tetragonal GaCuSiTe4 [I-4] by hybrid DFT (HSE06) => elastic stiffness constant C33 51.91 GPa, elastic stiffness constant C44 30.83 GPa, νH 0.233, longitudinal wave velocity of the polycrystalline aggregate 3.334 km s⁻¹, vt (polycrystal) 1.966 km s⁻¹, Debye temperature ΘD from the average sound velocity 209.4 K
GeSi5 [C222] by DFT (r2SCAN) => formation energy 0.0 eV per atom
monoclinic Al2Mg3P4 [C2/c], at 1.5 GPa by DFT (r2SCAN) => median optical excitation energy 4.934 eV
TiVPtS6 [Cm], -3% biaxial strain in the (010) plane by rev-vdW-DF2 => net magnetization 0.1 Bohr magnetons per atom
tetragonal Al3Ni4La2Si [P-4m2], on the lattice of La2Pd4Al3Si by DFT (r2SCAN) => mean nearest-neighbor separation 2.647 angstrom, mean radius of the first coordination shell around the nickel site 2.504 angstrom
TiCoGe [P-62m], +1.6% uniaxial strain along [0001] by SevenNet-0 (machine-learned potential) => strain energy per atom 0.929 meV atom⁻¹, tension-positive uniaxial stress 1.376 GPa
monoclinic HfHg3Se2Br6 [P21/c], +3.38% shear strain between [100] and [010] by r²SCAN50 => calculated bandgap energy 5.7 eV
tetragonal Fe4LaCaGe4 [P4/mmm] by DFT (r2SCAN) (remark: doubtful: it includes the strain energy of another functional's geometry) => formation energy -0.3 eV per atom
monoclinic Bi2ScSeS3Cl [Cm] by hybrid DFT (HSE06) => average volume per atom 25 Å3/atom
ErNiSb [F-43m], on the lattice of ErNiBi by PBEsol+DMFT => maximum PM-phase persistent d-shell moment 0.006 μB, max. instantaneous d moment 0.954 μB
cubic AlFeRu2 [Fm-3m] by TM (remark: not the ground state; doubtful: it includes the strain energy of another functional's geometry) => formation energy -0.3 eV per atom
monoclinic C8H8BrNO2 [P21], at 4 GPa by r²SCAN+D3(BJ)-ATM => average volume per atom 9 Å3/atom [experimental value: C8H8BrNO2 (P21) at ambient pressure: volume 10.97 Å³/atom (296 K, diffraction)]